Computed values

We ran DFT (r2SCAN) on TiNbCo6 (P4/mmm) (remark: doubtful) and found that its D_calc is 8.536 g/cm³, its nearest-neighbor distance averaged over all atoms is 2.533 angstrom, its lattice parameter a is 3.582 angstrom, its unit cell dimension c is 7.496 angstrom and its average Co-site bond length (12 nearest neighbors) is 2.572 angstrom.
When TiAuZnIn (F-43m) is calculated with DFT (r2SCAN), the atomic volume is 17.4 Å³ per atom.
We ran hybrid DFT (HSE06) on Au3NbS3Te (R3m) and found that its ΔHf is -0.42 eV atom⁻¹.
When TaCuSi2 (P4/nmm) is calculated with MS-B86bl, the atomic volume is 13.8 Å³ per atom.
When AgAlIn2 (Amm2) is calculated with DFT-PBEsol, the electronic density of states near the Fermi level (within about 0.2 eV) is 0.382 states/eV per atom, the average Fermi velocity is 10.97 10⁵ m/s, the G_VRH is 14.48 GPa, the Hill Young's modulus EH is 40.14 GPa, the direction-averaged Drude plasma frequency is 8.046 eV and the mean ρ0 × λ over crystal directions is 9.414 10⁻¹⁶ Ω m².
When scheelite SrWO4 is calculated with hybrid DFT (HSE06), the theoretical energy gap is 6.07 eV.
When InAlO3 (R32) is calculated with DFT-PBEsol, the electron effective mass is 0.26 m_e.
When Al2B (R-3m) is calculated with r2SCAN+D3(BJ), the atomic volume is 12.4 Å³ per atom.
When MgS (P63mc) is calculated with DFT-PBEsol (remark: without LO-TO splitting), the highest optical phonon frequency at Γ is 414 cm^-1. Measurements on MgS (Fm-3m) find a highest zone-centre phonon of 240 cm⁻¹ (infrared spectroscopy).
When PdNi2Al (P4/mmm) (ε = -1.5% along [001], all other strain components zero) is calculated with EAM (force field) (remark: without LO-TO splitting), the highest optical phonon frequency at Γ is 307 cm^-1.
We ran WC on ordered CdS0.5Se0.5 (R3m) and found that its theoretical direct gap Eg,dir is 0.523 eV.
When HfTa2N (P4/nmm) is calculated with DFT (r2SCAN), the atomic volume is 15.1 Å³ per atom.
We ran hybrid DFT (HSE06) on Mg2NiAg3 (R-3m) and found that its ΔHf is 0.00 eV atom⁻¹.
When BaMoSbO6 (P312) is calculated with DFT-PBEsol, the incompressibility is 85 GPa.
When ScHfTaO6 (P42nm) is calculated with DFT-PBEsol, the total (electronic + ionic) dielectric constant is 33.2.
When orthorhombic VIr (under uniaxial strain of -1.2% in the [010] direction) is calculated with PET-OMat-S (machine-learned potential), the lowest zone-center optical phonon frequency (negative if imaginary) is 105.3 cm^-1.